Formula & Space group & System & Functional & Remark & Result & experiment \\
\hline
Zn-Zr co-doped h-BN-like GaN (16.7% Zn, 16.7% Zr of cation sites), constrained to be planar & - & stress-free, one quasi-random Ga32Zn8Zr8N48 cell & r2SCAN meta-GGA & not checked against measurements & lattice constant a 3.395 Å; lattice constant c 4.744 Å & - \\
GaTa4Se8 & F-43m & - & r2SCAN meta-GGA & - & lattice constant a 10.445 Å & a = 10.358 Å (293 K, diffraction) \\
layered hexagonal (held flat) GaN with Y on 8.33% of the cation sites & - & clamped to the wurtzite phase's (0001) plane at -1% biaxial strain, one quasi-random Ga44Y4N48 cell & DFT (PBEsol) & not checked against measurements & lattice constant a 3.203 Å; lattice constant c 5.294 Å & - \\
wurtzite Al$_{0.75}$Sc$_{0.25}$N:Ge with 18.8% cation-site substitution and 6.25% of cation sites vacant for charge compensation & - & stress-free, one quasi-random Al24Sc12Ge9N48 cell & r²SCAN+rVV10 & not checked against measurements & lattice constant a 3.253 Å; lattice constant c 4.968 Å & - \\
Al$_{0.83}$Sc$_{0.17}$N:La (16.7 cat%), layered hexagonal structure with the layers fixed flat & - & stress-free, one quasi-random Al32Sc8La8N48 cell & DFT-LDA & not checked against measurements & lattice constant a 3.505 Å; lattice constant c 4.435 Å & - \\
GaN:Sc (33.3 cat%), layered hexagonal structure with the layers fixed flat & - & clamped to the wurtzite phase's (0001) plane at -3% biaxial strain, one quasi-random Ga32Sc16N48 cell & DFT-LDA & not checked against measurements & lattice constant a 3.172 Å; lattice constant c 5.584 Å & - \\
Ca-Si co-doped h-BN-like AlN (8.33% Ca, 8.33% Si of cation sites), constrained to be planar & - & clamped to the wurtzite phase's (0001) plane at -3% biaxial strain, one quasi-random Al40Ca4Si4N48 cell & DFT-LDA & not checked against measurements & lattice constant a 3.030 Å; lattice constant c 5.422 Å & - \\
polar orthorhombic (Pca21) HfO2 with Tb on 12.5% of the cation sites and compensating vacancies on 3.12% of the O sites & - & stress-free, one quasi-random Hf28Tb4O62 cell & r2SCAN meta-GGA & not checked against measurements & lattice constant a 5.270 Å; lattice constant b 5.074 Å; lattice constant c 5.130 Å & - \\
In-doped zinc-blende Al$_{0.75}$Sc$_{0.25}$N (2.08% of cations replaced) & - & stress-free, one quasi-random Al35Sc12InN48 cell & r2SCAN meta-GGA & not checked against measurements & lattice constant a 4.509 Å & - \\
rutile-type TiO$_{2}$ with 1 Si substituted for Ti per 8 formula units & - & (110) film at -2% biaxial strain, space group C2/m, the ideal rutile cell's axes a ≤ b & DFT-LDA & not checked against measurements; for one orientation of the dopants & lattice constant a 4.494 Å; lattice constant b 4.494 Å; lattice constant c 2.837 Å; volume per formula unit 28.62 Å³; largest deviation of a cell angle from 90° 2.1 degrees & - \\
wurtzite GaN with Be on 16.7% of the cation sites and Zr on 16.7% of the cation sites & - & stress-free, one quasi-random Ga32Be8Zr8N48 cell & r2SCAN meta-GGA & not checked against measurements & lattice constant a 3.214 Å; lattice constant c 5.092 Å & - \\
rocksalt MgO with 2 Mg replaced by Be in a supercell of 16 formula units & - & one quasi-random cell, (001) film at +1% biaxial strain, space group P1, pseudocubic axes a ≤ b & r²SCAN+rVV10 & not checked against measurements & lattice constant a 4.205 Å; lattice constant b 4.221 Å; lattice constant c 4.138 Å; volume per formula unit 18.36 Å³; largest deviation of a cell angle from 90° 0.6 degrees & - \\